DFT results

compound, symmetry, case, experiment, functional, remark, result
HgBr, I4/mmm, -, -, HSE06+D3, -, computed minimum direct band gap 3.576 eV; hole effective mass (harmonic mean over directions) 1.322 m_0
CaCdCu4O6, Pmm2, +0.5% biaxial strain in the (001) plane, -, DFT-PBEsol, -, density of states N(E) averaged over approximately EF ± 0.4 eV 0.292 states/eV per atom; strain-induced change in total energy 0.274 meV/atom; mean in-plane normal stress in the tension-positive convention 0.790 GPa
AuAlGeSe4, I-4, -, -, mBEEF, -, hole effective mass (harmonic mean over directions) 1.448 m_0
SrCuO2, Cmcm, strained +2.25% in shear between [001] and [100], "unstrained SrCuO2 (Cmcm): band gap 1.42 eV (single crystal, 300 K, polarized absorption)", DFT-HSE06, -, computed electronic band gap 0.00 eV
MgHg3S2Se2, Fmm2, -, -, DFT-HSE06, -, ΔHf -0.56 eV/atom
W2Co3PtNi2, Pmm2, "ε_[001] = +1.5%, uniaxial", -, DFT-HSE06, -, computed electronic band gap 0.00 eV
Sr2TeSe2, I4/mmm, -, -, DFT-HSE06, -, computed electronic band gap 1.44 eV
Ti2Al3Pt3, R-3m, -, -, DFT-PBEsol, -, ΔHf -0.72 eV/atom
HfSn2SSe5, P3m1, +1.5% uniaxial strain along [1-100], -, rev-vdW-DF2, -, me* 0.41 m_0
FeB-type ZrGe, -, -, -, DFT-PBEsol, -, average volume per atom 18.3 Å^3/atom
K2Zr2O5, C2/m, with the lattice vectors of K2Ti2O5, -, DFT (LDA), -, computed electronic band gap 3.82 eV
KAuCl4, P21/c, +0.8% uniaxial strain along [010], -, DFT-r2SCAN, -, largest K–ligand distance in the first coordination shell 3.564 Å
SrCuSb, P63/mmc, on the lattice of CaCuSb, -, DFT-HSE06, -, computed minimum direct band gap 1.128 eV
AuInO2, R-3m, with the lattice vectors of AgInO2, -, DFT-PBEsol, -, mean nearest-neighbour (NN) spacing 2.086 Å; average Au-site bond length (2 nearest neighbors) 2.053 Å
K2AlF6, P-3m1, P = 20 GPa, -, DFT-PBEsol, -, average volume per atom 10.4 Å^3/atom
K6Na6BiAs3, Cm, -, -, EV93, doubtful, hole effective mass (harmonic mean over directions) 0.342 m_0
D1a WNi4, -, -1.5% isotropic strain within the (110) plane, -, DFT-PBEsol, -, density of states N(E) averaged over approximately EF ± 0.2 eV 0.883 states/eV per atom; strain-induced change in total energy 6.556 meV/atom; mean in-plane normal stress in the tension-positive convention -6.259 GPa
MoGaO4, Cmmm, -, -, MACE-MPA-0 (machine-learned potential), doubtful: it relaxed to a cell whose proportions differ from the given one's by over 8%, frequency of the lowest Γ-point optical mode (negative values denote imaginary frequencies) 112.0 cm^-1
Ga3Al3N4P2, P3m1, "ε_[11-20] = -4.5%, uniaxial", -, DFT-r2SCAN, -, density of states N(E) averaged over approximately EF ± 0.4 eV 0.073 states/eV per atom; strain-induced change in total energy 19.56 meV/atom; uniaxial stress (tension positive) -10.27 GPa
Pt5Sn2, P4/mmm, -, -, optB86b-vdW, -, ΔHf -0.35 eV/atom
WGe2, I4/mmm, "(110) plane strained biaxially by +2.4%, remaining dimensions unchanged", -, DFT-PBEsol, -, computed electronic band gap 0.00 eV
CrSn2, Fddd, -, volume 19.68 Å³/atom (diffraction), SG4, -, average volume per atom 18.5 Å^3/atom
V7Rh, I4/mmm, -, -, DFT-r2SCAN, -, ΔHf -0.22 eV/atom
MgSb2O6, P-31m, -, -, SevenNet-l3i5 (machine-learned potential), -, frequency of the lowest Γ-point optical mode (negative values denote imaginary frequencies) 112.6 cm^-1